F7KMgZr [Cmcm]; HSE06; calculated bandgap 8.38 eV
Mn4Sn3 [Pnma], (201) face; r2SCAN; E_surf 1.05 J m-2
RbLa3Hf4Ta2Te2O24 [P-3]; r2SCAN; total magnetic moment per atom 0.00 μ_B/atom
CrF32Sr3Y8 [P1]; r2SCAN0; ρ_calc 4.75 g/cm³
orthorhombic YMO [Pnma]; r2SCAN+U; E_form -3.04 eV/atom
NaSeSnSr [F-43m]; HSE06; calculated bandgap 1.00 eV
Y5As4Te [Immm]; r2SCAN+rVV10; total magnetic moment per atom 0.00 μ_B/atom
MgSb3Sc3Te [P4/mmm], H_i defect; r2SCAN (remark: in a cell of 16 atoms); binding energy of a single interstitial H atom -0.98 eV; effective volume of one added hydrogen atom 2.4 Å³
Au2Ba2PtZn [P-3m1]; a learned potential, on a structure that the potential relaxed and DFT didn't; MLIP-relaxed volume (no DFT relaxation) 26.43 Å³ per atom; formation energy from a machine-learning potential on its own relaxed structure without DFT relaxation -0.615 eV/atom; MLP-predicted formation energy with respect to competing phases for a structure relaxed by the MLP only, without DFT 46 meV per atom
K2MgP2S6 [P2_1/c]; r2SCAN+rVV10; ρ_calc 2.22 g/cm³; formation energy ΔEcp relative to the most competing phases -11 meV per atom; cohesive energy per atom 3.69 eV/atom
BaN4OSm2W [I4/mcm]; derived from HSE06, and from the study of doping limits (r2SCAN, against HSE06's band edges); energy span from the hole-doping limit to the electron-doping limit 0.99 eV
FeGdMg11O36Si11 [P1]; r2SCAN; modulus of elasticity in shear 52 GPa; Young's modulus (Y) 131 GPa
BrC7Ga4Hf10Sc2 [R-3m]; r2SCAN; bulk modulus B0 147 GPa
AuN2Re [R-3m]; r2SCAN; modulus of elasticity in shear 98 GPa; Young's modulus (Y) 260 GPa
Li2SnF6 (lithium hexafluorostannate) [P-31m]; HSE06; calculated minimum direct band gap 7.72 eV
AcAl9Fe2 [P6/mmm]; r2SCAN; largest atomic magnetic moment 0.85 μB; Js 0.00 T; magnitude of the spin polarization at the Fermi level 0.00 %; energy advantage of parallel spin alignment over the best alternative arrangement -13 meV per magnetic atom
4H-gallium(III) arsenide; r2SCAN+rVV10; ρ_calc 5.34 g/cm³; formation energy ΔEcp relative to the most competing phases 6 meV per atom; cohesive energy per atom 3.48 eV/atom; vs measured: GaAs (F-43m): density = 5.32 g/cm³ (semi-insulating), cohesive energy = 3.35 eV per atom (Born-Haber cycle)
B4ReU [P-6m2]; r2SCAN; atomic volume 10.4 Å³ per atom
alpha-zirconium tungstate; HSE06; calculated bandgap 5.20 eV; vs measured: band gap = 4.0 eV
Ru2GaAs [P21]; r2SCAN+rVV10; ρ_calc 10.09 g/cm³; formation energy ΔEcp relative to the most competing phases 56 meV per atom; cohesive energy per atom 5.16 eV/atom
Co4MgMnNiYb2 [Imma], (101) face; RPBE (remark: on (101), next to Co, Mn and Yb); ΔE‡(N2* dissociation, RPBE) 0.77 eV; RPBE dissociative adsorption energy of N2 (adjacent fragments) -1.70 eV
Al8Ge10Tc9 [Cm]; r2SCAN; modulus of elasticity in shear 136 GPa; Young's modulus (Y) 328 GPa
S2Sc4Se [R-3m]; r2SCAN; total magnetic moment per atom 0.00 μ_B/atom
InBi [F-43m], (110) surface; r2SCAN+rVV10; vacuum work function 4.26 eV